Computed values

PdGe2TeS4Se [P1] by rev-vdW-DF2 → computed lowest direct band-gap energy E_dir 0.749 eV
Sn2CdBeP4 [I-4] by PBE0 → computed lowest direct band-gap energy E_dir 2.229 eV
Mg4SiGeO8 [F-43m] by LDA → computed lowest direct band-gap energy E_dir 4.019 eV
Ga2BP3 [Imm2] by HISS → computed lowest direct band-gap energy E_dir 2.277 eV, directionally averaged hole effective mass (harmonic mean) 0.259 mₑ
YSF [P63mc] by GLLB-SC → computed lowest direct band-gap energy E_dir 5.958 eV
Al3GaN4 [P-43m], (111) in-plane biaxial strain of -0.75% by B3LYP → computed lowest direct band-gap energy E_dir 5.283 eV; vs measured: Al0.75Ga0.25N (alloy, wurtzite, P63mc): band gap 5.25 eV (film, 300 K, deep-UV photoluminescence)
alpha-copper gallium oxide, under an applied pressure of 5 GPa by HSE06 → computed lowest direct band-gap energy E_dir 3.967 eV; vs measured: CuGaO2 (Pna21) at ambient pressure: band gap 1.47 eV (powder, diffuse reflectance absorption edge)
Bi2Mg4AsPO12 [Amm2], under an applied pressure of 3 GPa by HSE06 → computed lowest direct band-gap energy E_dir 5.003 eV
C3IN [P21/m] by HSE06+D3 → computed lowest direct band-gap energy E_dir 4.405 eV
B5N2P2As [I-4m2], ε = -3% along [001], all other strain components zero by r²SCAN50 → computed lowest direct band-gap energy E_dir 3.349 eV
CdMgO2 [R-3m], (0001) in-plane biaxial strain of -1% by LDA → computed lowest direct band-gap energy E_dir 2.010 eV
V2BaAs2O11 [R-3m], in the BaTa2As2O11 lattice by HSE06 → computed lowest direct band-gap energy E_dir 1.534 eV
RhZnScO4 [Imma], (100) in-plane biaxial strain of -0.75% by HISS → computed lowest direct band-gap energy E_dir 3.780 eV
Ca2N2S [C2/c] by HSE06 (remark: doubtful) → computed lowest direct band-gap energy E_dir 0.531 eV
Cu2Se [P43212] by HSE06 (remark: doubtful: it relaxed to a cell whose proportions differ from the given one's by over 8%) → computed lowest direct band-gap energy E_dir 1.252 eV; vs measured: Cu2Se (fluorite, Fm-3m): band gap 1.2 eV (300 K, direct, uncertain)
AgCa2O6I [R3], under uniaxial strain of +4.5% in the [1-100] direction by HSE06 → computed lowest direct band-gap energy E_dir 2.868 eV